{"formula": "Au1 Cl1 Rb2", "sg": "R3̄m", "case": "Se-for-Cl substitution, 1 in 7", "xc": "DFT-r2SCAN", "energy of substitution [eV]": 3.21}
{"formula": "Ba1 S1 Se1", "sg": "P2₁/m", "xc": "HSE06+D3", "theoretical E_gap [eV]": 1.95}
{"formula": "Fe3 Ni3 Pt2", "sg": "Pmmm", "case": "neutral vacant Fe site (site 1 of 3), 32-atom cell, from the pure elements", "xc": "DFT-PBEsol", "defect formation enthalpy ΔH_f [eV]": 1.64}
{"formula": "Ag1 Bi1 In1", "sg": "Immm", "case": "(001)-oriented surface, 5.9 Å film", "xc": "DFT-HSE06", "mean density of states in a window of roughly ±0.2 eV centred on E_F [states/eV per atom]": 0.626}
{"formula": "Rb4 S1 Se1", "sg": "P4/mmm", "xc": "ωB97X", "theoretical maximum gap around the Fermi energy [eV]": 6.590, "theoretical E_gap (HOMO-LUMO) [eV]": 6.590}
{"formula": "Cd2 Mg1 O3", "sg": "Cmc2₁", "case": "(100)-oriented surface, 5.3 Å film", "xc": "DFT-HSE06", "specific surface energy [J m⁻²]": 0.93}
{"formula": "Ba4 Bi1 O1 P1", "sg": "I4mm", "case": "Se-for-Bi substitution, 1 in 5", "xc": "DFT-PBEsol", "energy of substitution [eV]": -1.09}
{"formula": "Mo1 Nb5", "sg": "P4/mmm", "case": "(110)-oriented surface, 4.6 Å film", "xc": "DFT-HSE06", "remark": "doubtful", "mean density of states in a window of roughly ±0.2 eV centred on E_F [states/eV per atom]": 0.856}
{"formula": "Pt5 Ru3", "sg": "P4/mmm", "xc": "DFT-r2SCAN", "mean density of states in a window of roughly ±0.4 eV centred on E_F [states/eV per atom]": 1.249}
{"formula": "Au1 Cr1 Te2", "sg": "R3̄m", "case": "(101̄0)-oriented surface, 5.7 Å film", "xc": "DFT-r2SCAN", "mean density of states in a window of roughly ±0.2 eV centred on E_F [states/eV per atom]": 0.309, "spin polarization near the Fermi level [%]": 30.31, "largest local magnetic moment (spin contribution) [μ_B]": 3.885}
{"formula": "N5 Nb2 Zr3", "sg": "C2/m", "case": "(100)-oriented surface, 9.2 Å film", "xc": "DFT-HSE06", "theoretical E_gap [eV]": 0.00}
{"formula": "Cs2 K1 Rb1 Se6", "sg": "Cm", "xc": "DFT-r2SCAN", "ΔE_f [eV/atom]": -0.98}
{"formula": "Au6Ag", "sg": "P4/mmm", "case": "Pt substituting for Au (12-fold site), 1 in 24", "xc": "r2SCAN+SOC", "mean density of states in a window of roughly ±0.4 eV centred on E_F [states/eV per atom]": 0.281}
{"formula": "Ag1 O2 Rb5 Te1", "sg": "P4/mmm", "case": "neutral vacant O site, 36-atom cell", "xc": "DFT-HSE06", "theoretical E_gap (HOMO-LUMO) [eV]": 1.172}
{"formula": "As2 Se3", "sg": "C2/m", "case": "vanadium-for-As substitution (3-fold site), 1 in 12", "xc": "SOGGA", "remark": "doubtful: it includes the strain energy of another functional's geometry", "energy of substitution [eV]": -0.42}
{"formula": "MgZnO2", "sg": "P-4m2", "case": "neutral Mg vacancy, 32-atom cell", "observed": "MgZnO2 (alloy, P63mc): band gap 4.5 eV (film)", "xc": "GW (G0W0@r2SCAN)", "remark": "doubtful", "theoretical maximum gap around the Fermi energy [eV]": 1.724}